Calculated properties

crystal & space group & case & method & remark & workfunction [eV] & experiment \\
\hline
Fe3Sn & - & (0001) film, about 8 Å thick, with Ge for the outermost Sn & r2SCAN & - & 4.61 & - \\
hexagonal graphite (carbon) & - & sheet, 2L & r2SCAN+rVV10 & doubtful & 4.32 & C (P63/mmc): work function = 4.8 eV (film, 7 layers, Kelvin probe force microscopy in ultra-high vacuum) \\
rock-salt titanium mononitride(001) & Fm$\bar{3}$m, no. 225 & 10.5 Å thick layer & LDA & - & 3.04 & TiN (Fm-3m): work function = 4.7 eV \\
L10 NiCu(110) & P4/mmm, no. 123 & 7.0 Å thick layer & PBEsol & - & 4.94 & - \\
WCo$_3$(111) & Pm$\bar{3}$m, no. 221 & 4.1 Å thick layer & PBE & - & 5.03 & - \\
Ni$_3$In$_2$Bi$_2$(001) & C2/m, no. 12 & 10.2 Å thick layer & PBEsol & - & 3.94 & - \\
ordered BaGe$_{0.5}$Si$_{0.5}$ & - & (010) film, approximately 8 Å thick, indexed in the ordered unit cell, with Sb on the outermost Si sites & PBEsol & - & 3.21 & - \\
Pd$_3$CuSn$_4$(10$\bar{1}$0) & P$\bar{3}$m1, no. 164 & 10.7 Å thick layer & PBEsol & - & 4.30 & - \\